First-principles data

At the r2SCAN+rVV10 level, Ba₂Te₃ (space group #141) shows a mean Bader atomic volume of barium of 28.0 Å3 and a mean Bader atomic volume of tellurium of 43.5 Å3.
According to r²SCAN, SrRh₂Si (space group #194) has a (ρλ)_max (worst transport axis) of 32.9 ×10⁻¹⁶ Ω m².
According to r²SCAN, Pd₁₅Zn₄Bi (space group #123) has a perceptual lightness L* of 83, a CIE a* of -1, a CIE b* of 2 and a chroma C* of 2.
At the r²SCAN level, Y₂Au₃Al₄Sn (space group #115) shows a R at λ = 450 nm of 52 %, a R at λ = 550 nm of 54 %, a R at λ = 633 nm of 53 % and a R at λ = 650 nm of 52 %.
At the r²SCAN level, Ca3La2Rh2 (space group C2/m) shows an imaginary dielectric function ε2 (interband only) at 3 eV of 11 and an imaginary dielectric function ε2 (interband only) at 5 eV of 5.2.
According to r²SCAN, LaAsO (space group P21/m) has a wavelength of the reflectance dip of 620 nm and a R_min at the reflectivity dip of 18 %.
At the r2SCAN+rVV10 level, Cs₂Er₂NpS₆ (space group #12) (remark: 4f levels left out) shows an energy above the hull (EAH) of 0.0 meV atom⁻¹, a ρ of 5.10 g/cm^3, a μ_net without 4f moments of 0.00 μB per formula unit and an E_form (SOC) of -2.085 eV atom⁻¹.
According to r2SCAN + SOC, Cr₂MnFe (space group #216) has a spin part of the magnetisation of 0.70 T.
At the HSE06 level, K₃ErY₂Se₆ (space group #12) (remark: 4f levels left out) shows a theoretical minimum direct band gap of 3.30 eV.
At the r²SCAN level, Ca₂Pt₄AgSb₃ (space group #115) shows an imaginary dielectric function ε2 (interband only) at 3 eV of 11 and an imaginary dielectric function ε2 (interband only) at 5 eV of 6.4.
According to r²SCAN, TlCO₃ (space group #148) has a mean Bader atomic volume of thallium of 23.7 Å3, a mean Bader atomic volume of carbon of 3.4 Å3 and a mean Bader atomic volume of oxygen of 15.1 Å3.
At the r²SCAN level, Sc₄SiSe₂ (space group #63) shows a Sc-3d N(EF) per eV per Sc atom of 0.95, a Si-3p N(EF) per eV per Si atom of 0.078 and a Se-4p N(EF) per eV per Se atom of 0.054.
At the r²SCAN level, Sc4Pt2Cu (space group R-3m) shows a bandwidth of hyperbolic dispersion of 0.00 eV and a mean ε2 over 800–2500 nm (interband only, no Drude term) of 31.
At the r²SCAN level, PtZnGa (space group #131) shows an imaginary dielectric function ε2 (interband only) at 3 eV of 5.9 and an imaginary dielectric function ε2 (interband only) at 5 eV of 4.7.
At the r²SCAN level, PtZn₂ (space group #63) shows an E_f of -0.51 eV atom⁻¹.
At the r²SCAN level, Ti2S3 (space group R-3) shows a bare Drude plasma energy of 2.64 eV, a minimum unscreened plasma energy over polarizations of 1.27 eV, an energy of the lowest-lying plasmon of 8.23 eV, a solar absorptance at zero transmittance of 59 %, a luminous transmittance of a 10 nm thick film of 48 % and a bandwidth of hyperbolic dispersion of 0.00 eV.
At the r²SCAN level, Sr₂AgAu (space group #26) shows a theoretical bandgap energy of 0.00 eV.
According to r2SCAN+rVV10, C₁₁H₁₂N₄ (space group #2) has an elastic constant C24 of -0.9 GPa, an elastic constant C25 of 0.0 GPa, an elastic constant C26 of -7.8 GPa, an elastic constant C34 of -6.3 GPa, an elastic constant C35 of -2.1 GPa and an elastic constant C36 of -0.4 GPa.
When Co3TeO6 (R3) is measured, the ordered moment is 2.87 μB (for Co, 1.5 K, neutron powder diffraction). According to HSE06, Co₃TeO₆ (space group #15) has a magnitude of the largest Co magnetic moment within atomic spheres of 2.61 μB.
At the r2SCAN+rVV10 level, rhombohedral SbI₃ shows a hydrostatic pressure coefficient of the energy gap of -111 meV/GPa, a theoretical band gap volume deformation potential of 1.43 eV, a theoretical direct band gap deformation potential ∂Eg,dir/∂ln V of 0.82 eV and a K of 12.9 GPa.
At the r²SCAN level, LaRu₄P₃ (space group #123) shows an average Bader charge of La of 1.58 e, an average Bader charge of Ru of -0.09 e and an average Bader charge of P of -0.41 e.
At the HSE06 level, NiPuBr₆ (space group #12) shows a theoretical minimum direct band gap of 1.88 eV.
According to r²SCAN, Ba₃Ta₂N₅F₂ (space group #139) has an imaginary dielectric function ε2 (interband only) at 0.5 eV of 0.15, an imaginary dielectric function ε2 (interband only) at 0.75 eV of 0.12, an imaginary dielectric function ε2 (interband only) at 1 eV of 0.77, an imaginary dielectric function ε2 (interband only) at 1.25 eV of 0.23, an imaginary dielectric function ε2 (interband only) at 1.5 eV of 0.44 and an imaginary dielectric function ε2 (interband only) at 2 eV of 1.5.
At the r2SCAN+rVV10 level, C₆H₃B₃F₉K₃ (space group #2) shows a hole effective mass at 8 degrees from the crystallographic c direction of 30 m_0.